{"compound": "AgTe₃", "space_group": "#229", "method": "DFT-PBE", "remark": "without LO-TO splitting", "ω_max(Γ) [cm-1]": 121}
{"compound": "high quartz (silica)", "system": "(0001) in-plane biaxial strain of -0.8%", "method": "DFT-PBEsol", "remark": "without LO-TO splitting", "ω_max(Γ) [cm-1]": 1188, "expt.": "unstrained SiO2 (P42/mnm): highest zone-centre phonon 966.2 cm⁻¹ (Raman)"}
{"compound": "LiFeBiNbO₆", "space_group": "#6", "method": "DFT-PBEsol", "maximum site-projected spin moment [μ_B]": 3.917}
{"compound": "ScInGaN3", "space_group": "P3m1", "method": "DFT-PBE", "K_0 [GPa]": 137}
{"compound": "SnSi₃C₄", "space_group": "#215", "system": "uniaxially strained by +0.8% along [111]", "method": "DFT-PBE", "volume [A^3/atom]": 11.9}
{"compound": "TiVO₄", "space_group": "#119", "system": "uniaxially strained by +1% along [001]", "method": "DFT-PBE", "lattice parameter a [angstrom]": 3.759, "lattice constant c [angstrom]": 9.658, "ρ_calc [g/cm³]": 3.962, "avg. NN distance r_NN [angstrom]": 1.926, "shortest center-to-vertex distance in the V coordination polyhedron [angstrom]": 1.919, "maximum distance from V to its first-shell neighbors [angstrom]": 1.959}
{"compound": "AlB2N3", "space_group": "Cmc21", "system": "at 12 GPa", "method": "GLLB-SC", "average electron effective mass [m_e]": 0.88}
{"compound": "Sn2HfTiO6", "space_group": "Amm2", "method": "LDA+U", "theoretical direct gap E_g,dir [eV]": 1.976}
{"compound": "Cd2PI", "space_group": "P3m1", "method": "rev-vdW-DF2", "formation enthalpy [eV per atom]": -0.30}
{"compound": "Hf₃TiO₈", "space_group": "#71", "system": "uniaxially strained by +1.5% along [100]", "method": "PET-OMat-S (machine-learned potential)", "volume [A^3/atom]": 12.3}
{"compound": "InGaAlP₃", "space_group": "#8", "system": "external pressure of 4 GPa", "method": "GW (G0W0@PBE)", "theoretical band-gap energy [eV]": 2.13}
{"compound": "Al2MnNi", "space_group": "P4/mmm", "method": "DFT-PBE", "D(E) averaged from about 0.2 eV below to about 0.2 eV above E_F [states/eV per atom]": 0.457, "mean carrier speed at the Fermi energy [10⁵ m/s]": 4.362, "spin polarization near the Fermi level [%]": -21.59, "maximum site-projected spin moment [μ_B]": 2.207}